First-principles data

Calculations on InGaSe2Te [Cm] with DFT-LDA yield a cell volume per atom of 27.0 Å^3/atom. With DFT (PBEsol), we obtain for Co3Al2Ge2 [No. 71] (ε_biax = -1% in the (100) plane) a cell volume per atom of 12.5 Å^3/atom. With HSE06+BSE, we obtain for B4CO4 [No. 82] a binding energy Eb of the lowest-energy direct exciton of 0.480 eV, a photon energy of the first optically allowed exciton resonance of 6.876 eV and a n at 589 nm including e–h interaction of 1.954. Calculations on BaPdLiIn [No. 160] with PET-MAD-S 1.6 (machine-learned potential) yield a lowest ω_opt(Γ) (< 0 if imaginary) of 61.16 cm^-1. With r2SCAN meta-GGA, we obtain for SrYAuS3 [No. 63] (remark: without LO-TO splitting) a maximum zone-center phonon frequency (no LO-TO splitting) of 306 cm^-1. With vdW-DF3-opt2, we obtain for Zr3GeO8 [I-42m] a cell volume per atom of 11.0 Å^3/atom. As measured, it has a volume of 10.91 Å³/atom (diffraction). With HSE06 hybrid DFT, we obtain for La2O [No. 186] an E_f of -1.75 eV atom⁻¹. With PET-OMat-S (machine-learned potential), we obtain for Hf2ZrTa3Ti6 [No. 65] (remark: without LO-TO splitting) a maximum zone-center phonon frequency (no LO-TO splitting) of 247 cm^-1. Calculations on In2GaN3 [No. 6] with SevenNet-0 (machine-learned potential) yield a Debye characteristic temperature from elastic data of 405.4 K. With r2SCAN meta-GGA, we obtain for NaAlH4 [No. 63] (remark: doubtful) a harmonic mean of the directional hole effective masses of 1.538 m_e. With r2SCAN meta-GGA, we obtain for Ti4SiO [No. 10] an electronic density of states near the Fermi level (within about 0.2 eV) of 0.894 states/eV per atom. With DFT (PBEsol), we obtain for TaRhCu2 [No. 119] a direction-averaged ρλ of 23.77 10⁻¹⁶ Ω m², an in-plane ρ0 × λ (⊥ c) of 18.47 10⁻¹⁶ Ω m², a c-axis resistivity–mean free path product of 55.68 10⁻¹⁶ Ω m² and a polycrystalline Poisson's ratio ν (Hill average) of 0.378.